Simulation summary

Task: estimate the PET-OMat-S+D3(BJ) (machine-learned potential) result for tetragonal Sc2AlN3 (I4/mmm, no. 139) (remark: without LO-TO splitting).
Answer: top zone-centre optical mode 731 cm-1

Q: What does GFN1-xTB (tight binding) give for tetragonal ordered Sn0.1Si0.9 (I-4, no. 82) (remark: without LO-TO splitting)?
A: The top zone-centre optical mode is 459 cm-1.

Q: What does GGA-PBEsol give for cubic CsPbBr3 (-1.5% uniaxial strain parallel to [110]) (remark: without LO-TO splitting)?
A: The top zone-centre optical mode is 106 cm-1.

Task: estimate the PBE+D3 result for luzonite-type In0.75Ga0.25As (P-43m, no. 215) (remark: doubtful; without LO-TO splitting).
Answer: top zone-centre optical mode 215 cm-1

Q: What does PET-OMat-S (machine-learned potential) give for tetragonal ordered Zn2Sn0.5Si0.5O4 (I-4, no. 82) ((110) biaxial strain, ε = -1.5%) (remark: without LO-TO splitting)?
A: The top zone-centre optical mode is 843 cm-1.

Task: estimate the MACE-MPA-0 (machine-learned potential) result for tetragonal SrCaGaSbO6 (I-4, no. 82) (remark: without LO-TO splitting).
Answer: top zone-centre optical mode 730 cm-1

Q: What does GGA-PBEsol give for trigonal GaAlNP (P3m1, no. 156) ((10-10) biaxial strain, ε = -2%) (remark: without LO-TO splitting)?
A: The top zone-centre optical mode is 692 cm-1.

Q: What does GGA-PBEsol give for α-Sn (Fd-3m, no. 227) (remark: without LO-TO splitting)?
A: The top zone-centre optical mode is 183 cm-1.
In experiments on Sn (alpha (diamond cubic), Fd-3m), the highest zone-centre phonon is 196.7 cm⁻¹ (film, 300 K, Raman mapping).